Simulation summary

formula & space group & case & theory & remark & result & experiment \\
\hline
AuS₂Br & No. 20 & - & HSE06+D3 & - & lowest q = 0 optical phonon frequency ν_opt (minus sign if imaginary) 33.79 cm^-1 & - \\
KCdSb & No. 194 & - & HSE06 & - & volumetric mass density 4.303 g/cm3; average nearest-neighbor distance ⟨d_NN⟩ 3.133 Å; unit-cell edge length a 4.831 Å; lattice constant c 10.43 Å; average distance from the K site to its 12 nearest neighbors 3.819 Å & - \\
LiYSSe & No. 160 & - & GGA-PBEsol & - & bulk elastic modulus 49 GPa & - \\
KMg4Sb3 & R-3m & +2% biaxial strain in the (0001) plane & GGA-PBEsol & - & calculated smallest valence-to-conduction band gap at the same k-point 0.539 eV & - \\
Hf3CO2 & Immm & +2% biaxial strain in the (001) plane & mBEEF & - & electronic density of states near the Fermi level (within about 0.2 eV) 0.324 states/eV per atom & - \\
VMoO2 & R-3m & - & GGA-PBEsol & without LO-TO splitting & maximum zone-center phonon frequency (no LO-TO splitting) 625 cm^-1 & - \\
BaSi₆N₈O & No. 44 & biaxially strained by -2.4% in the (001) plane & GGA-PBEsol & - & strain energy 18.27 meV atom⁻¹; ⟨σ_∥⟩ (tension positive) -10.45 GPa & - \\
LaY₂In₃ & No. 123 & - & HSE06 & without LO-TO splitting & maximum zone-center phonon frequency (no LO-TO splitting) 146 cm^-1 & - \\
Ti₃MoSi₂ & No. 42 & uniaxial strain ∥ [010]: -1% & r²SCAN & - & average volume per atom 15 A^3/atom & - \\
PMCA Cu₂ZnSnS₄ & - & biaxially strained by -1.2% in the (001) plane & GGA-PBEsol & without LO-TO splitting & maximum zone-center phonon frequency (no LO-TO splitting) 327 cm^-1 & unstrained Cu2ZnSnS4 (I-4): highest zone-centre phonon = 352 cm⁻¹ (single crystal, polarised Raman scattering) \\
α-O & - & under 4.5 GPa pressure & rVV10 & - & average volume per atom 13 A^3/atom & - \\
YAsTe & No. 129 & under 3 GPa pressure & LDA & - & electronic density of states near the Fermi level (within about 0.2 eV) 0.344 states/eV per atom & - \\
Sc₂ZnAl & No. 123 & (110) in-plane biaxial strain of +3%, no out-of-plane cell relaxation & HSE06 & - & lowest q = 0 optical phonon frequency ν_opt (minus sign if imaginary) 140.4 cm^-1 & - \\
CsMgSbBr₆ & No. 149 & under 6 GPa pressure & PET-OMat-S (machine-learned potential) & - & lowest q = 0 optical phonon frequency ν_opt (minus sign if imaginary) -44.10 cm^-1 & - \\
Sn₅C₃ & No. 121 & - & PBE0 & - & calculated smallest valence-to-conduction band gap at the same k-point 0.401 eV & - \\
Ca2STe & P4/mmm & - & DD-PBE0 & - & calculated electronic band gap 2.8 eV & - \\